Simulation summary

r2SCAN run on (001)-oriented V3Zn surface [Cmmm, orthorhombic] finished: surface energy γ = 1.96 J/m^2
HSE06 run on AgTiF6 [P-1, triclinic] finished: volume = 15.8 Å³ per atom [experiment: volume = 14.10 Å³/atom (diffraction)]
r2SCAN with independent particles and HSE06's gap, where absorption reaches 1 per μm run on Y3VO6 [Ibca] finished: photon energy at α = 1 × 10⁴ cm⁻¹ = 3.14 eV
PBEsol, with the gap widened to HSE06's run on InGaTe3 [Cc] finished: electronic dielectric constant with a scissor shift to the HSE06 band gap = 9.1, total (electronic + ionic) dielectric constant with the gap shifted to that of HSE06 = 13.7
r2SCAN+rVV10 run on MnTa3S6 [P6322] finished: crystallographic density D_x = 7.29 g/cc, decomposition energy (negative if stable) = -34 meV/atom, cohesive energy of the solid = 5.99 eV atom⁻¹, density of states at the Fermi energy = 0.27 per eV per atom
r2SCAN+rVV10 run on MoPt2 [Immm] finished: transport spin polarisation P_t (negative for minority spin) = 0.00 %, RMS Fermi velocity v_F,rms = 5.99 10⁵ m/s, lowest plasma frequency ω_p along any direction = 4.41 eV, ρλ product = 8.5 10⁻¹⁶ Ω m², best-axis ρλ product = 5.1 10⁻¹⁶ Ω m², highest ρλ among the transport axes = 15.0 10⁻¹⁶ Ω m²
Meep, on r2SCAN+rVV10 run on Tm5Pt2 [C2/c, monoclinic] finished: contrast of the reticle's dense line/space pattern = 94.6 %, best focus (BF) difference between two pitches on the photomask = 9.7 nm
Eliashberg theory (on r2SCAN's linear response, with PBEsol's spin-orbit correction) run on Hf3ZnN [Cmcm, orthorhombic] finished: Sommerfeld coefficient γ (r2SCAN, SOC-corrected where applicable) = 10.86 mJ/(mol K²), r2SCAN superconducting critical temperature from the anisotropic Eliashberg equations with any spin–orbit coupling (SOC) correction applied = 1.1 K, electron-phonon interaction constant λ = 0.49, T_c (isotropic Migdal–Eliashberg) = 1.0 K, relative spread of the superconducting gap over the Fermi surface (r2SCAN, with any SOC correction) = 33 %, defect-free London length λ_L calculated with r2SCAN, including the spin-orbit correction if any = 63 nm